First-principles data

r2SCAN meta-GGA run on LaNiAsH in P4/nmm finished: heat of formation = -0.94 eV per atom
r2SCAN meta-GGA run on MnTaO4 in P-1 finished: heat of formation = -2.67 eV per atom
r²SCAN+rVV10 run on Hg2CdS3 in Cmc21 finished: heat of formation = -0.39 eV per atom
HSE06 hybrid DFT run on Ba3SrTa2O9 (barium strontium tantalum oxide) in No. 176 finished: heat of formation = -3.09 eV per atom
r²SCAN+rVV10 run on KLuTe2 (potassium lutetium telluride) in No. 166 finished: heat of formation = -1.57 eV per atom
r2SCAN meta-GGA run on Y-Sn compound YSn3 in No. 38 finished: heat of formation = -0.36 eV per atom; vs experimental value: YSn3 (Pm-3m): formation enthalpy = -0.5421 eV/atom (calorimetry)
r²SCAN+rVV10 run on tellurium tetrafluoride in No. 19 finished: heat of formation = -2.27 eV per atom; vs experimental value: formation enthalpy = -1032.2 kJ/mol (298 K)
HSE06 hybrid DFT run on SrBiMnFeO6 in No. 146 finished: heat of formation = -1.85 eV per atom
r²SCANh run on Cu16In8GaAl7Se16S16 in No. 1 finished: heat of formation = -0.77 eV per atom
r²SCAN+rVV10 run on YSc3P4 (yttrium scandium phosphide) in No. 65 finished: heat of formation = -1.73 eV per atom
r²SCAN+rVV10 run on K2BeSnTe4 (potassium beryllium tin telluride) in No. 121 finished: heat of formation = -0.72 eV per atom
r2SCAN meta-GGA run on Zr8NbV15O56 (zirconium niobium vanadium oxide) in No. 146 finished: heat of formation = -2.90 eV per atom
r2SCAN meta-GGA run on Fe-Zn compound Fe8Zn in No. 139 finished: heat of formation = 0.01 eV per atom
HSE06 hybrid DFT run on AgSbTe in No. 12 finished: heat of formation = -0.08 eV per atom
r2SCAN meta-GGA run on Ti-Rh-Cu compound TiRhCu2 in No. 139 finished: heat of formation = -0.42 eV per atom
r2SCAN meta-GGA run on Ni-Zn-Al compound Ni6Zn5Al in No. 12 finished: heat of formation = -0.32 eV per atom
r²SCANh run on Sr16PbY7Bi8O48 in No. 2 finished: heat of formation = -2.56 eV per atom
r²SCAN+rVV10 run on Cd8Zn3TcTe12 (cadmium zinc technetium telluride) in No. 1 finished: heat of formation = -0.40 eV per atom
r²SCAN+rVV10 run on Sr3Zn4Ge4 (strontium zinc germanide) in No. 71 finished: heat of formation = -0.54 eV per atom
r²SCAN+rVV10 run on Zn2Sn2AsP3 in No. 5 finished: heat of formation = -0.26 eV per atom
r²SCANh run on Sr8Pt8Te7SeO48 in No. 149 finished: heat of formation = -1.53 eV per atom
vdW-DF-cx run on Sb4(BO4)(PO4)3 in No. 8 finished: heat of formation = -1.78 eV per atom
r²SCAN+rVV10 run on TiSnSb (titanium tin antimonide) in No. 70 finished: heat of formation = -0.37 eV per atom
r2SCAN meta-GGA run on Ti3RuO8 (titanium ruthenium oxide) in No. 71 finished: heat of formation = -2.75 eV per atom
r²SCAN+rVV10 run on iron monotelluride in No. 119 finished: heat of formation = 0.09 eV per atom
r2SCAN meta-GGA run on NbV4Ni4P4 (niobium vanadium nickel phosphide) in No. 87 finished: heat of formation = -0.79 eV per atom
r2SCAN meta-GGA run on La-Ir-Ga compound LaIr3Ga2 in No. 191 finished: heat of formation = -0.75 eV per atom
r2SCAN meta-GGA run on Bi3InS6 (bismuth indium sulfide) in No. 11 finished: heat of formation = -0.47 eV per atom
HSE06 hybrid DFT run on K3Cr(O2)4 in I-42m finished: heat of formation = -1.09 eV per atom
r2SCAN meta-GGA run on SrTi7Ta8C16 (strontium titanium tantalum carbide) in No. 2 finished: heat of formation = -0.69 eV per atom
r2SCAN meta-GGA run on BeGeN2 in No. 21 finished: heat of formation = -0.76 eV per atom
r²SCAN+U run on Ca3CuFe12Ti16O48 in P1 finished: heat of formation = -2.69 eV per atom